Simulation summary

Task: estimate the r2SCAN+rVV10 result for the AuCo₃Sn₂ (10-10) surface (space group #164) (14.9 Å film).
Answer: magnetization M 0.68 μ_B/atom

Q: What does BEEF-vdW give for the Co₂Sb₂Sr (101) surface (space group #139) (12.0 Å film)?
A: The magnetization M is 0.40 μ_B/atom.

Task: estimate the GGA-PBEsol result for Fe2Au4Pd3 (space group C2/m).
Answer: magnetization M 0.78 μ_B/atom

Task: estimate the r²SCAN result for a (100) slab of FeMoNiPt (about 7 Å thick, with Mn for the outermost Fe) (remark: doubtful).
Answer: magnetization M 0.67 μ_B/atom

Task: estimate the r²SCAN result for Ge₂Rh₂Tb (space group #139).
Answer: magnetization M 1.24 μ_B/atom
In experiments on it, the saturation moment per atom is 1.76 μB (in a saturating field, 1.5 K, extraction magnetometry).

Task: estimate the GGA-PBEsol result for a (10-10) slab of MgO₃Zn₂ (about 10 Å thick ({211} on the underlying cubic axes), with Cu for the outermost Zn).
Answer: magnetization M 0.07 μ_B/atom

Task: estimate the HSE12s result for a (010) film of SrNiF4 (about 7 Å thick (on the ordered crystal's own axes), with Br for the outermost F).
Answer: magnetization M 0.33 μ_B/atom

Task: estimate the LDA result for the CoIrNiRh (11-20) surface (space group #160) (7.9 Å film).
Answer: magnetization M 0.60 μ_B/atom

Q: What does GGA-PBEsol give for CoFe₃Ni (space group #160) (remark: not the ground state)?
A: The magnetization M is 1.63 μ_B/atom.

Task: estimate the HSE result for Y2CoSi2 (space group C2/m).
Answer: magnetization M 0.34 μ_B/atom

Q: What does GGA-PBEsol give for cubic FeGaMn₂ (remark: doubtful)?
A: The magnetization M is 0.27 μ_B/atom.
Measurements on FeGaMn2 (tetragonal Heusler (D0_22-type), I4/mmm) find a saturation moment per atom of 0.1775 μB (5 K, magnetometry).

Task: estimate the HSE result for Fe₄Ge₂Hf (space group #136).
Answer: magnetization M 1.58 μ_B/atom

Q: What does HSE give for ordered BaCuCrTe₀.₅S₂.₅ (space group #6)?
A: The magnetization M is 0.50 μ_B/atom.

Task: estimate the r2SCAN+rVV10 result for a sheet of CrPS3Te (space group C2/m) (2 layers).
Answer: magnetization M 0.50 μ_B/atom

Q: What does GGA-PBEsol give for Ir4Pt2Al3Co3 (space group I4/mmm)?
A: The magnetization M is 0.38 μ_B/atom.

Task: estimate the HISS result for MnCoPt2Ni2 (space group P2/m).
Answer: magnetization M 1.52 μ_B/atom

Q: What does r²SCAN give for Co₅Sb₄ (space group #87)?
A: The magnetization M is 0.61 μ_B/atom.

Task: estimate the r²SCAN result for a (001) slab of CsGaHg₂Se₄ (about 9 Å thick (on the ordered crystal's own axes), with Cu for the outermost Hg).
Answer: magnetization M 0.12 μ_B/atom

Q: What does HLE17 give for the NTaV₂ (001) surface (space group #12) (8.4 Å film) (remark: doubtful)?
A: The magnetization M is 0.50 μ_B/atom.

Q: What does r²SCAN give for the CoPt₂ (001) surface (space group #63) (9.5 Å film)?
A: The magnetization M is 0.92 μ_B/atom.

Q: What does HISS give for a (11-20) slab of AgCu₂Ru (about 8 Å thick, with Mg for the outermost Ag)?
A: The magnetization M is 0.38 μ_B/atom.

Q: What does HSE give for the AgCeSi₂ (001) surface (space group #63) (6.2 Å film)?
A: The magnetization M is 0.31 μ_B/atom.

Task: estimate the HSE12 result for the Al₂B₂Fe₃ (100) surface (space group #65) (5.8 Å film).
Answer: magnetization M 0.94 μ_B/atom

Task: estimate the r²SCAN result for Ba₂S₄V (space group #139).
Answer: magnetization M 0.14 μ_B/atom

Task: estimate the GGA-PBEsol result for the (001) surface of Ti3Cr2N5 (space group Immm) (21.9 Å film).
Answer: magnetization M 0.42 μ_B/atom

Task: estimate the HSE result for Co₂Ni₄Pd₃ (space group #12).
Answer: magnetization M 0.92 μ_B/atom

Task: estimate the GGA-PBEsol result for the Mn₃NaO₆ (010) surface (space group #12) (16.9 Å film).
Answer: magnetization M 0.90 μ_B/atom

Q: What does r²SCAN give for ordered K₀.₅Rb₀.₅Co₂Se₂ (space group #65) (remark: doubtful: it relaxed to a cell whose proportions differ from the given one's by over 8%)?
A: The magnetization M is 0.99 μ_B/atom.

Q: What does LDA (VWN) give for the BaFe₂Si₂ (101) surface (space group #139) (11.4 Å film) (remark: doubtful: the result may owe much to the strain of another method's geometry)?
A: The magnetization M is 0.55 μ_B/atom.

Q: What does GGA-PBEsol give for FePbSn (space group #46)?
A: The magnetization M is 0.61 μ_B/atom.

Task: estimate the WC result for Ca₂CoO₆W (space group #225).
Answer: magnetization M 0.29 μ_B/atom

Q: What does GGA-PBEsol give for the CoNiPdPt (100) surface (space group #119) (5.6 Å film)?
A: The magnetization M is 0.92 μ_B/atom.